Simulation summary

crystal, symmetry, system, theory, remark, result, experimental value
rhombohedral GaScN2, #166, at 16 GPa, PET-OMat-S (machine-learned potential), -, "lattice thermal conductivity at 300 K, averaged over x, y and z 20.01 W/(m K); lattice thermal conductivity perpendicular to the c axis at 300 K 20.93 W/(m K); κ_ph ∥ c at 300 K 18.19 W/(m K); mean phonon thermal conductivity κ_ph at 300 K, excluding phonon-isotope scattering 20.22 W/(m K)", -
tetragonal ZnMgO2, #123, "biaxial ε_∥ = +2.4%, (110) plane", PET-MAD-S 1.6 (machine-learned potential), -, "lattice thermal conductivity at 300 K, averaged over x, y and z 11.41 W/(m K); lattice thermal conductivity perpendicular to the c axis at 300 K 12.71 W/(m K); κ_ph ∥ c at 300 K 8.809 W/(m K); mean phonon thermal conductivity κ_ph at 300 K, excluding phonon-isotope scattering 11.61 W/(m K)", -
cubic Be2C, #225, "biaxial ε_∥ = +3%, (001) plane", PET-OMat-S (machine-learned potential), -, "lattice thermal conductivity at 300 K, averaged over x, y and z 72.89 W/(m K); lattice thermal conductivity perpendicular to the c axis at 300 K 75.18 W/(m K); κ_ph ∥ c at 300 K 68.31 W/(m K); mean phonon thermal conductivity κ_ph at 300 K, excluding phonon-isotope scattering 73.54 W/(m K)", "unstrained Be2C (CaF2 type, Fm-3m): thermal conductivity = 21 W/(m K); unstrained Be2C (Fm-3m): thermal conductivity = 0.209 W/(cm K) (298 to 898 K); unstrained Be2C (cubic, Fm-3m): thermal conductivity = 21 W/(m K) (293 K)"
Ca3PCl3 perovskite, -, -, PET-MAD-S 1.6 (machine-learned potential), -, "lattice thermal conductivity at 300 K, averaged over x, y and z 4.309 W/(m K); mean phonon thermal conductivity κ_ph at 300 K, excluding phonon-isotope scattering 4.376 W/(m K)", -
tetragonal TiSi2C3, #119, "biaxial ε_∥ = +1%, (001) plane", PET-OMAD-S (machine-learned potential), -, "lattice thermal conductivity at 300 K, averaged over x, y and z 113.0 W/(m K); lattice thermal conductivity perpendicular to the c axis at 300 K 137.8 W/(m K); mean phonon thermal conductivity κ_ph at 300 K, excluding phonon-isotope scattering 125.8 W/(m K)", -
cubic perovskite CaCsF3, -, at 4 GPa, PET-OMat-S (machine-learned potential), -, "lattice thermal conductivity at 300 K, averaged over x, y and z 2.997 W/(m K); mean phonon thermal conductivity κ_ph at 300 K, excluding phonon-isotope scattering 3.011 W/(m K)", -
C, Fd-3m, at 5 GPa, PET-OMAD-S (machine-learned potential), -, "lattice thermal conductivity at 300 K, averaged over x, y and z 2092 W/(m K); mean phonon thermal conductivity κ_ph at 300 K, excluding phonon-isotope scattering 2773 W/(m K)", "C (diamond, Fd-3m) at ambient pressure: thermal conductivity = 19.5 W/(cm K) (polycrystal, 298 K, CVD, 0.5 mm thick, 30 um grains, steady-state heat flow)"
zinc-blende BP, F-43m, -, PET-MAD-S 1.6 (machine-learned potential), -, "lattice thermal conductivity at 300 K, averaged over x, y and z 452.7 W/(m K); mean phonon thermal conductivity κ_ph at 300 K, excluding phonon-isotope scattering 498.8 W/(m K)", thermal conductivity = 4.6 W/(cm K) (zincblende)
zinc-blende InP, #216, uniaxially strained by -1.5% along [001], PET-OMat-S (machine-learned potential), -, "lattice thermal conductivity at 300 K, averaged over x, y and z 66.54 W/(m K); lattice thermal conductivity perpendicular to the c axis at 300 K 66.06 W/(m K); κ_ph ∥ c at 300 K 67.50 W/(m K); mean phonon thermal conductivity κ_ph at 300 K, excluding phonon-isotope scattering 67.13 W/(m K)", "InP (zincblende, F-43m): thermal conductivity = 0.67 W/(cm K), or 67 W/(m K) (300 K, n-type, 7e15 to 2e17 cm-3, macrocrystalline); unstrained InP (F-43m): thermal conductivity = 66.9 W/(m K) (298 K), thermal conductivity = 68 W/(m K) (300 K, handbook value)"
layered LiCoO2, R-3m, -, PET-MAD-S 1.6+D3(BJ) (machine-learned potential), doubtful, "lattice thermal conductivity at 300 K, averaged over x, y and z 27.89 W/(m K); lattice thermal conductivity perpendicular to the c axis at 300 K 37.73 W/(m K); κ_ph ∥ c at 300 K 8.192 W/(m K); mean phonon thermal conductivity κ_ph at 300 K, excluding phonon-isotope scattering 28.43 W/(m K)", "thermal conductivity = 4 W/(m K) (polycrystal, 280 K, steady-state)"
trigonal AlBP2, #156, -, PET-OMAD-S (machine-learned potential), -, "lattice thermal conductivity at 300 K, averaged over x, y and z 56.45 W/(m K); lattice thermal conductivity perpendicular to the c axis at 300 K 60.08 W/(m K); κ_ph ∥ c at 300 K 49.21 W/(m K); mean phonon thermal conductivity κ_ph at 300 K, excluding phonon-isotope scattering 57.31 W/(m K)", -
NaCl-type SrTe, -, "biaxial ε_∥ = +0.8%, (001) plane", PET-OMat-S (machine-learned potential), -, "lattice thermal conductivity at 300 K, averaged over x, y and z 7.098 W/(m K); lattice thermal conductivity perpendicular to the c axis at 300 K 6.811 W/(m K); κ_ph ∥ c at 300 K 7.673 W/(m K); mean phonon thermal conductivity κ_ph at 300 K, excluding phonon-isotope scattering 7.311 W/(m K)", -
wurtzite GeC, -, -, PET-OMAD-S+D3(BJ) (machine-learned potential), -, "lattice thermal conductivity at 300 K, averaged over x, y and z 255.7 W/(m K); lattice thermal conductivity perpendicular to the c axis at 300 K 262.2 W/(m K); κ_ph ∥ c at 300 K 242.9 W/(m K); mean phonon thermal conductivity κ_ph at 300 K, excluding phonon-isotope scattering 908.3 W/(m K)", -
tetragonal ZnCd2S3, #119, -, PET-OMAD-S+D3(BJ) (machine-learned potential), -, "lattice thermal conductivity at 300 K, averaged over x, y and z 9.536 W/(m K); lattice thermal conductivity perpendicular to the c axis at 300 K 10.57 W/(m K); mean phonon thermal conductivity κ_ph at 300 K, excluding phonon-isotope scattering 9.964 W/(m K)", -
defect chalcopyrite Ga2HgS4, -, -, PET-MAD-S 1.6+D3(BJ) (machine-learned potential), -, "lattice thermal conductivity at 300 K, averaged over x, y and z 2.459 W/(m K); lattice thermal conductivity perpendicular to the c axis at 300 K 2.510 W/(m K); κ_ph ∥ c at 300 K 2.357 W/(m K); mean phonon thermal conductivity κ_ph at 300 K, excluding phonon-isotope scattering 2.478 W/(m K)", -
alpha-quartz SiO2, P3121, +2% biaxial strain in the (0001) plane, PET-OMat-S (machine-learned potential), -, "lattice thermal conductivity at 300 K, averaged over x, y and z 3.748 W/(m K); lattice thermal conductivity perpendicular to the c axis at 300 K 3.343 W/(m K); κ_ph ∥ c at 300 K 4.558 W/(m K); mean phonon thermal conductivity κ_ph at 300 K, excluding phonon-isotope scattering 3.756 W/(m K)", "unstrained SiO2 (P3121): thermal conductivity = 10.4 W/(m K) (single crystal, along c, 300 K, TPRC recommended value from compiled measurements); unstrained SiO2 (quartz, P3121): thermal conductivity = 7.1 W/(m K) (approximate value for rock-forming mineral), thermal conductivity = 7.44 W/(m K) (single crystal, in the basal plane, 255.4 K)"